According to GFN1-xTB (tight binding), Bi4 S1 Se2 Te3 (Pm, no. 6) (-1% axial strain in the [001] direction) has a volume of 27.2 Å³ per atom.
At the PET-OMat-S (machine-learned potential) level, Ir1 Pt1 Si2 (Pmn21, no. 31) shows a volume of 14.9 Å³ per atom.
According to GGA-PBE, ordered Mg0.125Zn0.875O (R3m, no. 160) (biaxially strained by -1.5% in the (10-10) plane, cell otherwise fixed) has a hole mass (harmonic mean over directions) of 0.537 m_e, an energy relative to the unstrained cell of 5.538 meV/atom and a mean in-plane stress, positive in tension of -4.607 GPa.
At the WC level, fcc cobalt metal shows a density of states within about 0.2 eV of the Fermi level of 1.197 states/eV per atom, a mean Fermi velocity of 3.694 10⁵ m/s, a spin polarisation near the Fermi level of -73.59 % and a largest spin moment on one atom of 1.722 μB. Experimentally, Co (cubic close-packed (fcc), nanocrystalline, Fm-3m) has an ordered moment of 1.8 μB (film, 21.6 nm, for Co, 300 K, SQUID magnetometry).
According to GGA-PBE, an atomically thin sheet of TiO2 (titanium(IV) oxide) has an electron affinity of 5.60 eV.
At the r²SCAN level, an atomically thin sheet of Nb1 Se1 Te1 (+1% equibiaxial in-plane strain) shows a work function of 5.34 eV.
At the GGA-PBE level, As1 K4 Li2 P1 (Amm2, no. 38) ((001) in-plane biaxial strain of -1.5%) shows a calculated band gap of 0.83 eV.
According to GGA-PBEsol, AgCuSe (Cmcm) has a longest distance from Cu to its first shell of neighbours of 2.389 Å.
According to GGA-PBE, Al1 Au1 Y1 (F-43m, no. 216) has a calculated band gap of 0.00 eV.
At the MACE-MPA-0 (machine-learned potential) level, Hf1 Nb1 P2 (P-6m2, no. 187) (+0.75% axial strain in the [1-100] direction) shows an energy relative to the unstrained cell of 0.281 meV/atom and a uniaxial stress, positive in tension of 0.715 GPa.
At the GFN1-xTB (tight binding) level, ordered Sn0.25Ge0.75 (P-3m1, no. 164) ((0001) in-plane biaxial strain of +0.8%) (remark: without LO-TO splitting) shows a highest zone-center phonon of 237 cm⁻¹.
At the HSE06@PBE level, Al2 La1 Lu1 O6 (R32, no. 155) shows a calculated band gap of 7.34 eV.
At the rVV10 level, Cd2FeClBr5 (P3m1) (-2.25% biaxial strain in the (0001) plane) shows a density of states within about 0.2 eV of the Fermi level of 0.364 states/eV per atom, a spin polarisation near the Fermi level of -100 %, a largest spin moment on one atom of 3.478 μB, an energy relative to the unstrained cell of 5.641 meV/atom and a mean in-plane stress, positive in tension of -1.542 GPa.
At the GFN1-xTB (tight binding) level, C (Fd-3m) (-0.5% biaxial strain in the (001) plane) shows an electron effective mass of 0.37 electron masses. Measurements on unstrained C (diamond, Fd-3m) find an electron mass of 0.386 m_e (single crystal, conductivity, time-resolved cyclotron resonance).
According to GGA-PBE, Fe1 Ga4 (Im-3m, no. 229) (remark: doubtful) has a volume of 17.2 Å³ per atom.
At the PET-OMat-S+D3(BJ) (machine-learned potential) level, Ba1 Mg2 P2 (P-3m1, no. 164) ((0001) in-plane biaxial strain of +1.5%) shows an energy relative to the unstrained cell of 3.910 meV/atom and a mean in-plane stress, positive in tension of 1.654 GPa.
At the PW91 level, ordered Sn0.5Ge0.25Si0.25 (C2/m, no. 12) ((100) in-plane biaxial strain of +4.5%) shows a volume of 30.8 Å³ per atom.
According to r²SCAN+SOC, ordered Sn0.125Si0.875C (P3m1, no. 156) (biaxially strained by +2.4% in the (0001) plane, cell otherwise fixed) has a hole mass (harmonic mean over directions) of 0.768 m_e.
According to r²SCAN, Ir1 Pt3 Si4 (Pm, no. 6) ((010) in-plane biaxial strain of -2.4%) has a longest distance from Ir to its first shell of neighbours of 2.928 Å and a strain normal to the (010) plane of 2.704 %.
According to GGA-PBE, B8 Fe1 Mn1 (P2/m, no. 10) (-1% axial strain in the [001] direction) has a density of states within about 0.2 eV of the Fermi level of 0.176 states/eV per atom, a spin polarisation near the Fermi level of -14.07 %, a largest spin moment on one atom of 0.489 μB, an energy relative to the unstrained cell of 1.843 meV/atom and a uniaxial stress, positive in tension of -8.450 GPa.
According to PET-OMat-S (machine-learned potential), Ga1 In1 P1 Sb1 (P3m1, no. 156) ((0001) in-plane biaxial strain of +0.5%) has a volume of 28.4 Å³ per atom.
At the LDA level, rock-salt hafnium(III) nitride (Fm-3m, no. 225) shows a density of states within about 0.2 eV of the Fermi level of 0.298 states/eV per atom.
According to PET-OMat-S (machine-learned potential), HfO2 (Pca21) has a lowest optical phonon at the zone centre (negative if imaginary) of 117.1 cm⁻¹.
According to r²SCAN, zinc-blende ZnS ((001) in-plane biaxial strain of +2.4%) has a hole mass (harmonic mean over directions) of 0.391 m_e. When unstrained ZnS (zincblende, F-43m) is measured, the hole mass is 0.59 m_e (300 K).